Simulation summary

With DFT (PBEsol), we obtain for ZnSnPBi [#24] a calculated band gap of 0.00 eV.
Calculations on InAlGa₂S₆ [#8] (-1.5% strain applied along the [010] axis) with DFT (PBEsol) yield a volume of 19.8 Å³ per atom.
With DFT (PBE), we obtain for Al4Te2SeS [Pm] (+1% biaxial strain in the (100) plane) a longest distance from Al to its first shell of neighbours of 2.688 Å and a strain normal to the (100) plane of -1.192 %.
Calculations on Cd₅STe₄ [#160] (-0.8% strain applied along the [112̄0] axis) with DFT (PBEsol) (remark: doubtful: the gap is so narrow that the bands may be inverted) yield a hole mass (harmonic mean over directions) of 0.108 m_e.
Calculations on hcp Ag [P63/mmc] (+1% uniaxial strain along [0001]) with PET-OMAD-S (machine-learned potential) yield a lowest optical phonon at the zone centre (negative if imaginary) of 75.04 cm⁻¹.
With DFT (PBE), we obtain for Mg₂LaTe₃F [#187] (+1.6% (0001) biaxial strain) a volume of 27.0 Å³ per atom.
Calculations on lithium cobalt(II) phosphate (LiCoPO₄) [#82] with rev-vdW-DF2 yield a largest spin moment on one atom of 2.552 μB and an energy relative to the Pnma structure of -8.08 meV/atom. As measured, LiCoPO4 (olivine, Pnma) has an ordered moment of 3.35 μB (for Co).
With PBEsol+D3(BJ), we obtain for InAlPSb [#25] (+2.4% strain applied along the [001] axis) (remark: without LO-TO splitting) a highest zone-center phonon of 386 cm⁻¹.
With SevenNet-l3i5 (machine-learned potential), we obtain for wurtzite HgTe [P63mc] a volume of 37.0 Å³ per atom. In experiments on HgTe (F-43m), the volume is 33.50 Å³/atom (diffraction).
With PBEsol+U, we obtain for CdHgZnTe₃ [#44] (+1.5% (001) biaxial strain) a calculated band gap of 0.22 eV.
With DFT (PBE), we obtain for Ba₂ZrTiO₆ [#99] (+1.5% (110) biaxial strain) a lattice constant a of 4.164 Å, a lattice constant c of 8.368 Å, a density of 5.836 g/cm³, a mean distance to the nearest neighbour of 2.196 Å, a shortest distance from Zr to its first shell of neighbours of 2.062 Å and a longest distance from Zr to its first shell of neighbours of 2.322 Å.
Calculations on a two-dimensional crystal of SnPbSSe (+1.5% equibiaxial in-plane strain) with DFT (LDA) (remark: doubtful) yield an ionization energy of 5.01 eV.
With DFT (PBE), we obtain for alpha′-CoFe a density of states within about 0.2 eV of the Fermi level of 0.719 states/eV per atom, a mean Fermi velocity of 3.431 10⁵ m/s, a spin polarisation near the Fermi level of -61.63 % and a largest spin moment on one atom of 2.769 μB. When it is measured, the ordered moment is 2.9 μB (for Fe).
Calculations on MnSnCl₆ [#146] (+1% (0001) biaxial strain) with rev-vdW-DF2 yield a lattice constant a of 6.385 Å, a lattice constant c of 17.44 Å, a density of 3.126 g/cm³, a mean distance to the nearest neighbour of 2.484 Å, a shortest distance from Cl to its first shell of neighbours of 2.478 Å and a longest distance from Cl to its first shell of neighbours of 2.529 Å.
With hybrid DFT (HSE06), we obtain for 1T-hafnium(IV) sulfide [#164] (applied [11̄00]–[112̄0] shear of +2.25%) a calculated band gap of 1.60 eV. Measurements on HfS2 (P-3m1) find a band gap of 1.96 eV (n-type).
Calculations on HfTi₂SiO₈ [#47] (under an applied pressure of 2.5 GPa) with B3LYP yield a calculated smallest direct gap of 3.153 eV.
With PBE+D3(BJ), we obtain for Bi₅AsSe₃Te₃ [#156] (remark: doubtful: the gap is so narrow that the bands may be inverted) a hole mass (harmonic mean over directions) of 0.254 m_e.
With LDA (VWN), we obtain for HfTiVN₃ [#5] a magnetic moment of 0.00 μB per atom.
With LAK, we obtain for CdHgBe2Te4 [P3m1] an electron effective mass of 0.13 electron masses.
With GFN1-xTB (tight binding), we obtain for a two-dimensional crystal of tungsten(IV) sulfide (WS₂) (remark: without LO-TO splitting) a highest zone-center phonon of 450 cm⁻¹.
Calculations on rock-salt PbTe [Fm-3m] (-0.5% biaxial strain in the (110) plane) with rev-vdW-DF2 yield an energy relative to the unstrained cell of 0.446 meV/atom and a mean in-plane stress, positive in tension of -0.396 GPa.
With DFT (PBE), we obtain for Mg₃CdSe₂Te₂ [#47] (remark: doubtful: the gap is so narrow that the bands may be crossed or inverted) a calculated band gap of 0.13 eV.
Calculations on Zn2InAl3O8 [Cm] with DFT (PBEsol) yield a mean distance from the Zn site to its 4 nearest neighbours of 1.961 Å.
Calculations on GaAlS₃ [#12] with SevenNet-0 (machine-learned potential) yield a formation energy of -0.84 eV per atom.
Calculations on SrCaRu₂O₆ [#121] with DFT (PBE) yield a density of states within about 0.2 eV of the Fermi level of 0.820 states/eV per atom.
With SevenNet-0 (machine-learned potential), we obtain for Ba₂TiNbO₆ [#123] an elastic constant C44 of 82.88 GPa.
Calculations on Sc₂InGaO₆ [#164] (+1% (0001) biaxial strain) with DFT (PBE) yield a calculated band gap of 2.07 eV.
Calculations on a sheet of SnZnTe2 (+3% biaxial strain in its plane) with DFT (PBE) yield a lowest optical phonon at the zone centre (negative if imaginary) of 21.54 cm⁻¹.
Calculations on Ta₅MoN₆ [#187] (-1.2% (0001) biaxial strain) with WC yield a density of states within about 0.4 eV of the Fermi level of 0.184 states/eV per atom.
Calculations on Cd₂PI [#160] (ε = +3% along [11̄00], all other strain components zero) with DFT (PBEsol) yield a mean distance to the nearest neighbour of 2.598 Å, a shortest distance from P to its first shell of neighbours of 2.440 Å and a longest distance from P to its first shell of neighbours of 2.552 Å.
Calculations on ReMoO₆ [#90] with DFT (r2SCAN) yield a density of states within about 0.4 eV of the Fermi level of 0.163 states/eV per atom.
With DFT (PBEsol), we obtain for Pb₂TiSnO₆ [#25] (-1.5% (001) biaxial strain) a lattice constant a of 3.938 Å, a lattice constant b of 7.816 Å, a lattice constant c of 4.253 Å, a density of 8.587 g/cm³, a mean distance to the nearest neighbour of 2.039 Å and a shortest distance from Ti to its first shell of neighbours of 1.768 Å.